As measured, Mg2Si (Fm-3m) has a volume of 21.22 Å³/atom (diffraction). When dimagnesium silicide (Fm-3m, cubic) is calculated with SG4, the mean atomic volume is 21.0 Å^3/atom.
We ran DFT (r2SCAN) on Al4Sb3As (P-43m) and found that its mean atomic volume is 27.7 Å^3/atom.
When ScNbGa (P4/nmm, tetragonal) is calculated with hybrid DFT (HSE06), the mean atomic volume is 19.4 Å^3/atom.
When TiWCoCu (Pmmm, orthorhombic) (+2% axial strain in the [001] direction) is calculated with MACE-MPA-0 (machine-learned potential), the mean atomic volume is 13.5 Å^3/atom.
When Cd3HgS3Te (Pc, monoclinic) is calculated with DFT (r2SCAN), the mean atomic volume is 27.7 Å^3/atom.
When HfSn2Se6 (C2/m) is calculated with r2SCAN+D3(BJ), the mean atomic volume is 26.2 Å^3/atom.
We ran DFT (PBEsol) on AuGaTe2 (I-42d) and found that its mean atomic volume is 29.5 Å^3/atom.
When Ag2CdGeTe3Se (Cm, monoclinic) is calculated with PBE0, the mean atomic volume is 30.8 Å^3/atom.
When Tl3VSe3S (R3m) is calculated with PET-OMat-S (machine-learned potential), the mean atomic volume is 30.3 Å^3/atom.
In experiments on TiIr3 (Pm-3m) at ambient pressure, the volume is 14.36 Å³/atom (diffraction). When Cu3Au-type TiIr3 (at p = 5 GPa) is calculated with DFT (PBEsol), the mean atomic volume is 13.9 Å^3/atom.
We ran PET-MAD-S 1.6 (machine-learned potential) on RbLiZnF6 (P312, trigonal) and found that its mean atomic volume is 15.6 Å^3/atom.
We ran Tersoff (force field) on GeSi2 (I41/amd) (at 1 GPa) and found that its mean atomic volume is 20.6 Å^3/atom.
When CdGeBr6 (R-3, rhombohedral) is calculated with SevenNet-l3i5 (machine-learned potential), the mean atomic volume is 29.7 Å^3/atom.
When Ag2ZnPbO4 (I-4, tetragonal) is calculated with SevenNet-0 (machine-learned potential), the mean atomic volume is 16.4 Å^3/atom.
We ran MACE-MPA-0 (machine-learned potential) on Ag2Li2SrP2 (R-3m, rhombohedral) and found that its mean atomic volume is 18.9 Å^3/atom.
In experiments on Bi2O3 (P21/c) at ambient pressure, the volume is 16.51 Å³/atom (diffraction). When α-Bi2O3 (P21/c) (at 15 GPa) is calculated with DFT (PBEsol), the mean atomic volume is 14.0 Å^3/atom.
We ran rev-vdW-DF2 on TaTiSi (I4/mmm, tetragonal) and found that its mean atomic volume is 15.6 Å^3/atom.
When RuPtO4 (Cmmm, orthorhombic) is calculated with hybrid DFT (HSE06), the mean atomic volume is 10.5 Å^3/atom.
When Cd2GeSiSb4 (I-4) (at 3 GPa) is calculated with hybrid DFT (HSE06), the mean atomic volume is 29.3 Å^3/atom.
When Ti2NbAl5 (Pmmm, orthorhombic) is calculated with vdW-DF-cx, the mean atomic volume is 15.9 Å^3/atom.
When PNO (I212121, orthorhombic) is calculated with PET-OMAD-S (machine-learned potential), the mean atomic volume is 12.7 Å^3/atom.
When MgLa2Zn (P4/mmm) is calculated with DFT (PBEsol), the mean atomic volume is 27.3 Å^3/atom.
We ran DFT (r2SCAN) on ScZn3 (P63/mmc) and found that its mean atomic volume is 16.1 Å^3/atom.
We ran hybrid DFT (HSE06) on La2Ge2Se (R-3m, rhombohedral) and found that its mean atomic volume is 25.8 Å^3/atom.